First-principles data

crystal; symmetry; system; method; remark; calculated smallest direct gap [eV]; observed
PbBrI; P2_1/m, #11; biaxially strained by -2% in the (100) plane; DSH; -; 3.841; -
ZnCaOS; P6_3mc, #186; -; r2SCAN meta-GGA; -; 3.394; band gap 4.27 eV (powder, diffuse reflectance)
OsC4O4; Ibam, #72; -; r²SCAN+rVV10+SOC; -; 2.606; -
GeZr2C3; P3m1, #156; -; B3PW91; -; 1.864; -
Rb2Li2SeTe; P4mm; -; HSE06 hybrid DFT; -; 3.120; -
AgAlO2; P63/mmc; +3% uniaxial strain along [0001]; HSE06 hybrid DFT; -; 3.490; -
Ba3SSe2; C2/c, #15; -; r2SCAN meta-GGA; -; 2.594; -
Mg4BeS3Te2; R3m, #160; -; r²SCAN+D3(BJ); -; 1.706; -
orthorhombic Cu2GeSe3; -; biaxially strained by -1% in the (010) plane; HSE12s; doubtful; 0.345; unstrained Cu2GeSe3 (Imm2): band gap 0.8 eV
AlLuO3; R32, #155; lattice parameters set to GaAlO3 values; HSE06 hybrid DFT; -; 7.155; -
ScCsGeBr6; P312, #149; at a pressure of 4 GPa; DSH; -; 4.376; -
Ga2AlInS6; Cm, #8; -; r2SCAN meta-GGA; -; 1.743; -